Q: What does r2SCAN meta-GGA give for Al2 C3 Ga1 Zr6 [C2/m]?
A: The lowest optical phonon at the zone centre (negative if imaginary) is 84.63 cm⁻¹.

Task: estimate the r2SCAN meta-GGA result for Al1 As1 Ga1 N1 [R3m] (+3.6% shear strain between [0001] and [11-20]).
Answer: density of states within about 0.2 eV of the Fermi level 0.100 states/eV per atom, Drude plasma energy (mean over directions) 1.801 eV, resistivity times mean free path, ρλ (mean over directions) 71.81 10⁻¹⁶ Ω m², energy relative to the unstrained cell 3.206 meV/atom and shear stress 1.762 GPa

Task: estimate the SG4 result for 4H-Ge (-2.4% uniaxial strain along [11-20], other dimensions held).
Answer: lowest optical phonon at the zone centre (negative if imaginary) 45.27 cm⁻¹

Task: estimate the SevenNet-0 (machine-learned potential) result for TaTiC [P31m].
Answer: elastic constant C44 74.51 GPa, Poisson's ratio (Hill average) 0.360, longitudinal speed of sound in a polycrystal 5.649 km/s, transverse speed of sound in a polycrystal 2.640 km/s and elastic Debye temperature 371.7 K

Experimentally, Al4C3 (R-3m) has a highest zone-centre phonon of 864.4 cm⁻¹ (powder, Raman).
Task: estimate the r2SCAN meta-GGA result for rhombohedral Al₄C₃ (remark: without LO-TO splitting).
Answer: highest zone-center phonon 884 cm-1

Task: estimate the r2SCAN meta-GGA result for Nb2 Ni1 [I4/mcm].
Answer: volume 15.6 Å³/atom

Task: estimate the r²SCAN+D3(BJ) result for Re1 S5 Te1 W2 [Cm].
Answer: density of states within about 0.2 eV of the Fermi level 0.473 states/eV per atom

Q: What does r²SCAN+rVV10 give for Pb1 Y1 [Cmcm]?
A: The density of states within about 0.2 eV of the Fermi level is 0.533 states/eV per atom and the mean Fermi velocity is 5.068 10⁵ m/s.

Q: What does MACE-MPA-0 (machine-learned potential) give for B2 Ba1 O6 Pb1 [R3̄] (+3% biaxial strain in the (10-10) plane)?
A: The volume is 14.8 Å³/atom.

Task: estimate the r²SCAN+D3(BJ) result for Br3 Hg1 Li1 [C2/m].
Answer: shortest distance from Li to its first shell of neighbours 2.594 Å and longest distance from Li to its first shell of neighbours 2.747 Å

Task: estimate the r²SCAN+SOC result for fcc Au (-1.5% uniaxial strain along [001]).
Answer: resistivity times mean free path, ρλ (in the basal plane) 8.430 10⁻¹⁶ Ω m² and resistivity times mean free path, ρλ (along c) 8.599 10⁻¹⁶ Ω m²

Task: estimate the HSE06+D3(BJ) result for Al1 In1 S6 Zn3 [R3m].
Answer: theoretical band gap 0.86 eV

Experimentally, unstrained Pd1 Se2 (distorted pyrite-type orthorhombic, Pbca) has a band gap of 0.4 eV.
Q: What does rev-vdW-DF2 give for Pd1 Se2 [Pbca] (-2% uniaxial strain along [100])?
A: The theoretical band gap is 0.00 eV.

Task: estimate the WC result for As2 B1 Ga2 Sb1 [P3m1].
Answer: volume 21.1 Å³/atom

Task: estimate the CAM-B3LYP result for As1 B4 P2 Sb1 [P3m1].
Answer: theoretical smallest direct gap 4.965 eV

Task: estimate the DFT-LDA result for Cu2HgSiSeTe3 [Cm] (-3.6% uniaxial strain along [100], other dimensions held) (remark: doubtful: the gap is so narrow that the bands may be crossed or inverted).
Answer: theoretical smallest direct gap 0.071 eV

Task: estimate the LDA+SOC result for gray tin (Sn) (-0.8% uniaxial strain along [001]).
Answer: density of states within about 0.2 eV of the Fermi level 0.089 states/eV per atom

Task: estimate the r2SCAN meta-GGA result for O4 Sb1 Y1 [I4₁/amd].
Answer: lowest optical phonon at the zone centre (negative if imaginary) 64.71 cm⁻¹, mean electronic relative permittivity 3.653, long-wavelength refractive index (mean over directions) 1.911 and birefringence (extraordinary less ordinary index) 0.146

As measured, unstrained Si3N4 (P63/m) has a volume of 10.39 Å³/atom (200 K, diffraction).
Task: estimate the GFN1-xTB (tight binding) result for gamma-Si₃N₄ [Fd3̄m] (+0.8% uniaxial strain along [001]).
Answer: volume 9.1 Å³/atom

Task: estimate the r2SCAN meta-GGA result for La1 Rh1 Sn3 [I4mm].
Answer: density of states within about 0.2 eV of the Fermi level 0.341 states/eV per atom, Drude plasma energy (mean over directions) 3.487 eV, Drude plasma energy (in the basal plane) 3.424 eV, Drude plasma energy (along c) 3.610 eV, resistivity times mean free path, ρλ (mean over directions) 24.72 10⁻¹⁶ Ω m² and resistivity times mean free path, ρλ (in the basal plane) 26.84 10⁻¹⁶ Ω m²

Q: What does DFT (PBEsol) give for Ag2 Cd1 Se2 Si1 Te2 [Fmm2] (remark: without LO-TO splitting)?
A: The highest zone-center phonon is 368 cm-1.

Q: What does DFT (PBEsol) give for ordered Hf₀.₅Ti₁.₅Al [P3̄m1]?
A: The density of states within about 0.2 eV of the Fermi level is 1.034 states/eV per atom, the shear modulus (Hill average) is 69.89 GPa, the Young's modulus (Hill average) is 175.7 GPa, the elastic constant C11 is 221.3 GPa, the elastic constant C12 is 98.06 GPa and the elastic constant C13 is 57.87 GPa.

Q: What does MS-B86bl give for WTiSiGe3 [Amm2] (remark: doubtful: it includes the strain energy of another functional's geometry)?
A: The formation energy is -0.23 eV/atom.

Q: What does HSE06 hybrid DFT give for Cu1 F1 Sr1 Te1 [P4/nmm]?
A: The theoretical smallest direct gap is 2.560 eV.

Q: What does MACE-MPA-0 (machine-learned potential) give for Pt2Te [P63/mmc] (remark: without LO-TO splitting)?
A: The highest zone-center phonon is 166 cm-1.

Task: estimate the DFT (PBEsol) result for Mo1 Ni1 Ru1 [P6̄m2].
Answer: elastic Debye temperature 368.1 K

Task: estimate the PET-OMAD-S (machine-learned potential) result for LaMo2Si2C [P4/mmm].
Answer: elastic constant C44 79.53 GPa, Poisson's ratio (Hill average) 0.263, longitudinal speed of sound in a polycrystal 6.368 km/s, transverse speed of sound in a polycrystal 3.614 km/s and elastic Debye temperature 474.7 K

Q: What does r2SCAN meta-GGA give for Be2Hg2ZnS5 [I-4m2]?
A: The hole mass (harmonic mean over directions) is 0.384 m_e.

Q: What does HSE06 hybrid DFT give for Ca2 Ni1 Rh1 [Immm]?
A: The theoretical band gap is 0.00 eV.

Task: estimate the DFT (PBEsol) result for ordered Al₀.₂₅Sc₀.₂₅In₀.₅N [R3̄m] (remark: without LO-TO splitting).
Answer: highest zone-center phonon 633 cm-1

Task: estimate the rVV10 result for Pt2 S3 Se3 Zr1 [Cm] (remark: without LO-TO splitting).
Answer: highest zone-center phonon 338 cm-1

Task: estimate the r2SCAN meta-GGA result for ordered Sn₀.₂₅Si₀.₇₅ [R3m].
Answer: lowest optical phonon at the zone centre (negative if imaginary) 83.39 cm⁻¹, mean lattice thermal conductivity at 300 K 52.09 W/(m K), lattice thermal conductivity across the c axis at 300 K 58.62 W/(m K) and mean lattice thermal conductivity at 300 K with a single isotope of each element 61.17 W/(m K)